crystal, space group, system, method, remark, result, experimental value
OsF6, P-31m, -, r2SCAN meta-GGA, -, density of states within about 0.2 eV of the Fermi level 0.870 states/eV per atom; spin polarisation near the Fermi level 100 %; largest spin moment on one atom 1.511 μB, -
TiIrGa5, P4/mmm, -, mBEEF, -, density of states within about 0.2 eV of the Fermi level 0.434 states/eV per atom, -
TaTiSi3C5, Cm, "+2% uniaxial strain along [001], other dimensions held", DFT (PBEsol), -, "density of states within about 0.2 eV of the Fermi level 0.179 states/eV per atom; energy relative to the unstrained cell 5.290 meV/atom; uniaxial stress, positive in tension 7.651 GPa", -
TaCu5, P4/mmm, -, TPSS, -, density of states within about 0.2 eV of the Fermi level 0.503 states/eV per atom, -
Co2Pt3Ni2, Cm, -, optPBE-vdW, -, density of states within about 0.2 eV of the Fermi level 1.261 states/eV per atom; spin polarisation near the Fermi level -57.03 %; largest spin moment on one atom 1.866 μB, -
Rh5Pt4, I4/mmm, "+1.5% uniaxial strain along [110], other dimensions held", r2SCAN meta-GGA, -, "density of states within about 0.2 eV of the Fermi level 1.728 states/eV per atom; uniaxial stress, positive in tension 5.747 GPa", -
3R-Nb2CS2, -, -, BEEF-vdW, -, density of states within about 0.2 eV of the Fermi level 0.328 states/eV per atom, -
NbAg3, Fm-3m, -, r2SCAN meta-GGA, -, density of states within about 0.2 eV of the Fermi level 0.425 states/eV per atom; mean Fermi velocity 3.987 10⁵ m/s; shear modulus (Hill average) 34.75 GPa; Young's modulus (Hill average) 96.26 GPa; elastic constant C11 148.5 GPa; elastic constant C12 135.2 GPa, -
MnS, P63/mmc, -, PBEsol+SOC, not the ground state, "density of states within about 0.2 eV of the Fermi level 0.607 states/eV per atom; largest spin moment on one atom 1.976 μB; largest orbital moment on one atom, in size 0.001 μB; mean Fermi velocity 2.858 10⁵ m/s", "MnS (α, Fm-3m): ordered moment = 5 μB (for Mn, low temperature, neutron diffraction)"
FeGe2, I4/mcm, -, WC, -, density of states within about 0.2 eV of the Fermi level 0.478 states/eV per atom; spin polarisation near the Fermi level -13.90 %; largest spin moment on one atom 1.316 μB, "ordered moment = 1.2 μB (tetragonal Al2Cu type, for Fe)"
SrCrFeP2, I-4m2, -, TPSS, -, density of states within about 0.2 eV of the Fermi level 0.535 states/eV per atom; spin polarisation near the Fermi level -18.57 %; largest spin moment on one atom 1.838 μB, -
ScPt6Zn, P4/mmm, -, WC, -, density of states within about 0.2 eV of the Fermi level 0.750 states/eV per atom, -